Simulation summary

HfTiZr2Si4O16 [C2] / r2SCAN meta-GGA / atomic volume: 9.6 A^3/atom
Mo4STe7 [No. 156], Sn_Mo (site 2 of 4), on 1 of 12 sublattice sites / rev-vdW-DF2 / energy of substitution: 2.47 eV
Pb2SSe [R-3m] / DFT (PBE) / atomic volume: 28.5 A^3/atom
YAgPb [No. 189] / DFT-LDA / electronic DOS in a window of about ±0.2 eV centered on the Fermi energy: 0.162 states/eV per atom
ZrS2 (zirconium disulfide) [No. 14], (010) facet, 9.5 Å thick film / DFT (PBEsol) / average nearest-neighbor distance ⟨dNN⟩: 2.453 angstrom / film thickness t from the outermost nuclear positions: 8.219 angstrom / closest atom–atom distance: 2.339 angstrom
ZnFe15 [No. 221] / SCAN / electronic DOS in a window of about ±0.4 eV centered on the Fermi energy: 0.788 states/eV per atom / spin polarization P close to the Fermi level: -53.42 % / maximum spin magnetic moment on a single atom: 2.678 Bohr magnetons
anatase-type zirconia (001) surface, 13.3 Å thick film / DFT (PBEsol) / E_vac − E_VBM: 5.97 eV
YScO3 (yttrium scandate) [No. 11], (010) facet, 5.6 Å thick film / DFT (PBEsol) / electron affinity (EA): 1.45 eV
InGaP2 [No. 156], Pb_In (site 1 of 2), on 1 of 8 sublattice sites / DFT (PBEsol) (remark: doubtful) / energy of substitution: 1.44 eV
Lu2LaIn5Ga4 [No. 25], V_In^0 (site 2 of 5), supercell of 24 atoms / DFT (PBEsol) / average nearest-neighbor outward relaxation at the defect site: -0.096 angstrom / displacement d_max of the most displaced host atom: 0.534 angstrom
O1-cobalt dioxide, sheet, 4 ML / LDA (VWN) / total magnetic moment per atom: 0.24 Bohr magnetons per atom
Ta6CN2 [No. 149], O_i^0, pure-element reservoirs, 27-atom supercell / r2SCAN meta-GGA / energy of formation: -1.65 eV
Li2GeO3 (lithium metagermanate) [No. 36] / optB86b-vdW / computed E_gap: 3.77 eV; vs experiment: optical gap = 6.0 eV
Ga6N2As3Sb [No. 8] / PET-MAD-S 1.6 (machine-learned potential) / ΔHf: -0.15 eV per atom
ZnPS3 [No. 12], sheet, 1 layer thick / PBE+D3(BJ) / computed E_gap: 2.28 eV; vs experiment: bulk ZnPS3 (C2/m): optical gap = 3.4 eV
SrCaTi2O6 (100) surface [No. 121], 10.8 Å thick film / DFT (PBEsol) / E_vac − E_VBM: 6.33 eV